Co6NiPt (P4/mmm, No. 123); EAM (force field); average volume per atom: 11.5 Å³ per atom
MgSnTe2 (P-6m2, No. 187), under 4 GPa pressure; DFT (LDA); average volume per atom: 32.8 Å³ per atom
ice VIII (water); PBE+D3(BJ); average volume per atom: 6.2 Å³ per atom; vs measured: volume 6.20 Å³/atom (diffraction)
Al2Ga3InN6 (P-4m2, No. 115); r2SCAN+D3(BJ)-ATM; average volume per atom: 11.6 Å³ per atom
HfMoN2 (P-6m2), at 9 GPa; MACE-MPA-0 (machine-learned potential); average volume per atom: 10.7 Å³ per atom
cubic germanium telluride; MS2; average volume per atom: 25.6 Å³ per atom; vs measured: volume 27.16 Å³/atom (diffraction)
Co2O5Sr2 (P4/mmm, No. 123), ferromagnetic order; DFT (PBEsol); average volume per atom: 11.9 Å³ per atom; vs measured: Co2O5Sr2 (Ima2): volume 13.36 Å³/atom (diffraction)
Ge3Si (P3m1); MACE-MPA-0 (machine-learned potential); average volume per atom: 22.7 Å³ per atom
HfNi2Si2 (I4/mmm, No. 139), (100) in-plane biaxial strain of +1%; PET-MAD-S 1.6 (machine-learned potential); average volume per atom: 13.4 Å³ per atom
thallium arsenic selenide (R3m, No. 160); MACE-MPA-0 (machine-learned potential); average volume per atom: 31.7 Å³ per atom; vs measured: volume 28.50 Å³/atom (diffraction)
Co3Mn (Pm-3m, No. 221); DFT (PBEsol); average volume per atom: 10.1 Å³ per atom
mercury sulfide (P63mc, No. 186); PET-OMat-S (machine-learned potential); average volume per atom: 27.0 Å³ per atom; vs measured: HgS (F-43m): volume 25.05 Å³/atom (diffraction)
GePbV6 (P-6m2, No. 187); DFT (PBEsol); average volume per atom: 14.4 Å³ per atom
MoW7 (C2/m, No. 12); PET-OMat-S (machine-learned potential); average volume per atom: 16.1 Å³ per atom
AsIPbSr (Pmm2, No. 25), under 2 GPa pressure; DFT (PBE); average volume per atom: 43.6 Å³ per atom
Al2C2HfTa3 (P3m1, No. 156); MACE-MPA-0 (machine-learned potential); average volume per atom: 14.9 Å³ per atom
Ba2H3NO6 (P-62m, No. 189); WC; average volume per atom: 12.7 Å³ per atom; vs measured: volume 13.09 Å³/atom (150 K, diffraction)
In2N5Sc3 (R-3m, No. 166), (0001) in-plane biaxial strain of +1.2%; DFT (PBEsol); average volume per atom: 12.0 Å³ per atom
KO6ScZr2 (Pmm2, No. 25), under 3 GPa pressure; PET-OMAD-S (machine-learned potential); average volume per atom: 13.7 Å³ per atom
calcite-type GaBO3 (R-3c), +2% biaxial strain in the (0001) plane; DFT (PBEsol); average volume per atom: 8.8 Å³ per atom; vs measured: unstrained GaBO3 (R-3c): volume 8.53 Å³/atom (100 K, diffraction)
C6Hf3NbTa2 (C2/m, No. 12), (001) in-plane biaxial strain of -2%; PET-MAD-S 1.6 (machine-learned potential); average volume per atom: 11.4 Å³ per atom
Br5CoCs3 (I4/mcm, No. 140); SevenNet-0 (machine-learned potential); average volume per atom: 41.5 Å³ per atom; vs measured: volume 37.39 Å³/atom (diffraction)
hexagonal lanthanum oxide (P-3m1, No. 164), (0001) in-plane biaxial strain of -1.6%; DFT (r2SCAN); average volume per atom: 16.2 Å³ per atom; vs measured: unstrained La2O3 (Ia-3): volume 18.62 Å³/atom (diffraction)
Mn2P2S3Se3 (R3, No. 146), (0001) in-plane biaxial strain of +0.5%; rev-vdW-DF2; average volume per atom: 21.5 Å³ per atom